Calculated properties

[r²SCAN] orthorhombic TbRhSb [Pnma]: volume = 21.2 Å³ per atom
[optB86b-vdW] trigonal platinum ditelluride [P3̄m1]: volume = 25.0 Å³ per atom; vs observed: volume = 24.43 Å³/atom (diffraction)